1. Ru2Ir5Co5 (P3m1): PET-OMat-S (machine-learned potential) (remark: without LO-TO splitting) highest-frequency Γ mode without LO–TO splitting 270 1/cm
2. ReGe2 (I4/mmm): PBE (remark: without LO-TO splitting) highest-frequency Γ mode without LO–TO splitting 253 1/cm
3. TiWTa2 (C2/c): PET-OMAD-S (machine-learned potential) ΔE_f 0.01 eV atom⁻¹
4. TaNb2AsO10 (Pm), at 8 GPa: r2SCAN maximum first-shell Ta–neighbour separation r_max 2.180 angstrom, volume strain ε_V -4.169 %
5. Na3AlP2 (C2/c), biaxially strained by -4.5% in the (001) plane: r2SCAN mean atomic volume 20.9 Å^3/atom; vs experimental value: unstrained Na3AlP2 (Ibam): volume = 22.63 Å³/atom (diffraction)
6. titanium orthosilicate (TiSiO4) (R3m): PBE ρ_calc 1.861 g/cm³, average distance from each atom to its closest neighbor 1.679 angstrom, lattice parameter a 11.18 angstrom, lattice parameter c 13.86 angstrom
7. Ge8Se3Te5 (Cm): HSE06@PBE calculated E_gap 0.53 eV
8. Ba2SrZr3O9 (Amm2), using the Ba2SrTi3O9 cell parameters: PBE calculated lowest direct band-gap energy E_dir 3.476 eV
9. W2CoNi (Pmmm): PBE B_0 271 GPa
10. SnGeS2Se2, 2D sheet, uniaxial strain ε_xx = +1%, x ∥ shortest lattice vector: HSE06@PBE electron affinity 5.49 eV
11. NiCu (C2/m): revTPSS (remark: doubtful: it includes the strain energy of another functional's geometry) ΔE_f 0.05 eV atom⁻¹
12. lead hafnate (PbHfO3) (R3m), biaxially strained by +1% in the (0001) plane: HSE06 calculated E_gap 4.09 eV; vs experimental value: unstrained PbHfO3 (perovskite, Pbam): band gap = 3.4 eV (optical measurement)
13. ScHO2 (Cmc2_1), pressurized to 6 GPa: HSE06 calculated lowest direct band-gap energy E_dir 6.258 eV
14. SnSiGe8C2 (Cm), +0.8% biaxial strain in the (010) plane: GFN1-xTB (tight binding) electronic density of states near the Fermi level (within about 0.4 eV) 0.359 states/eV per atom, E(ε) − E(0) 1.213 meV/atom, average in-plane normal stress (+ tensile, − compressive) 0.921 GPa
15. Sr2ZrRuO6 (P4/mmm), started as P4/mmm: PBE lattice parameter a 4.079 angstrom, lattice parameter c 8.127 angstrom, ρ_calc 5.693 g/cm³, average distance from each atom to its closest neighbor 2.174 angstrom, shortest distance between ruthenium and a neighbouring atom 1.972 angstrom
16. phenacite-type germanium nitride, biaxially strained by -0.5% in the (0001) plane: PET-OMAD-S (machine-learned potential) mean atomic volume 12.3 Å^3/atom
17. CdMnSSe (P3m1), in the ferromagnetic phase: PBE (remark: doubtful: the gap is so narrow that the bands may be crossed or inverted) calculated E_gap 0.12 eV
18. La2YAlO6 (Pm): r2SCAN (remark: doubtful: it includes the strain energy of another functional's geometry) ΔE_f -3.58 eV atom⁻¹
19. Mo2SeS3, 2D sheet, uniaxial strain ε_xx = +1.2%, x ∥ shortest lattice vector: HSE06@PBE calculated E_gap 2.24 eV
20. Mg2SiGeO6 (Cm), strained +3.38% in shear between [010] and [100]: HSE06@PBE calculated lowest direct band-gap energy E_dir 5.276 eV
21. epsilon-iron: r²SCAN+rVV10 mean atomic volume 9.8 Å^3/atom; vs experimental value: Fe (Im-3m): volume = 11.64 Å³/atom (10 K, diffraction)
22. In2BPSb2 (P3m1): PBEsol+D3(BJ) ΔE_f 0.28 eV atom⁻¹
23. Mo4SSeTe6, sheet, +1.5% biaxial strain in its plane: PBEsol calculated E_gap 0.00 eV
24. YGaAlN3 (Cm), +3% uniaxial strain along [100]: mBJ (remark: doubtful) harmonic average of the effective mass of holes over crystal directions 3.760 m_e